Task: estimate the PBEsol result for CsKOsO4 (space group No. 82).
Answer: static dielectric constant ε0 5.1

Task: estimate the DD-r2SCANH result for CO2 (space group Pbcn) (at 4.5 GPa).
Answer: theoretical electronic band gap 11.63 eV

Q: What does PBEsol give for Mg2Zn6SeSTe6 (space group Cm) (on the lattice of Cd2Zn6SeSTe6)?
A: The me* is 0.11 m_e.

Q: What does MN12-SX give for In3ScO6 (space group No. 148)?
A: The theoretical electronic band gap is 2.79 eV.

Task: estimate the LDA result for C4H3F2N (space group Pbca) (remark: doubtful).
Answer: harmonic average of the effective mass of holes over crystal directions 2.502 m_e

Task: estimate the HSE06 result for Mg3TeSe2 (space group No. 71) ((010) biaxial strain, ε = -1%).
Answer: a-axis length 3.925 Å, b-axis length 5.671 Å, c 11.81 Å, D_calc 4.529 g/cc, ⟨dNN⟩ 2.715 Å and distance from selenium to the closest atom in its first coordination shell 2.671 Å

Q: What does HSE06 give for MgLa3O (space group No. 221) (at p = 0.5 GPa)?
A: The theoretical electronic band gap is 0.00 eV.

Q: What does WC give for In2AuSb (space group No. 38)?
A: The D(E) averaged from about 0.2 eV below to about 0.2 eV above EF is 0.367 states/eV per atom and the average Fermi velocity is 8.373 10⁵ m/s.

Task: estimate the PET-OMAD-S (machine-learned potential) result for ZnInGaSe3Te (space group No. 1) (uniaxial [100] strain of +2.4%).
Answer: strain energy 1.532 meV atom⁻¹ and σ (uniaxial, tension positive) 0.783 GPa

Experimentally, ZnGeAs2 (I-42d) at ambient pressure has a volume of 22.40 Å³/atom (diffraction).
Q: What does r2SCAN give for chalcopyrite ZnGeAs2 (space group No. 122) (at p = 0.5 GPa)?
A: The mean atomic volume is 22.3 Å^3/atom.

Task: estimate the PBEsol result for Ca3SeO6 (space group No. 148) (remark: without LO-TO splitting).
Answer: top zone-centre optical mode 719 cm⁻¹

Experiment gives IrSn2 (Fm-3m) a band gap of 0 eV (a metal, no gap).
Task: estimate the HSE12s result for IrSn2 (space group Fm-3m).
Answer: theoretical electronic band gap 0.00 eV